Simulation summary

Task: estimate the PET-MAD-S 1.6 (machine-learned potential) result for α-cristobalite SiO2.
Answer: volume 14 A^3/atom
In experiments on SiO2 (P41212), the volume is 14.27 Å³/atom (296 K, diffraction).

Q: What does GGA-PBEsol give for Ba2SiS2Se2 (P2_1/m)?
A: The E_form is -1.6 eV/atom.

Q: What does HSE give for SrScPO (Pmc21)?
A: The unit-cell parameter a is 4.489 angstrom, the b-axis length is 6.932 angstrom, the unit-cell parameter c is 6.106 angstrom, the crystallographic density D_x is 3.138 g/cc, the nearest-neighbor distance averaged over all atoms is 2.270 angstrom and the average bond length from Sr to its 2 closest atoms is 2.555 angstrom.

Task: estimate the LDA result for MoWHfTa (F-43m).
Answer: electronic density of states near the Fermi level (within about 0.2 eV) 1.064 states/eV per atom and average electron speed at the Fermi level 5.866 10⁵ m/s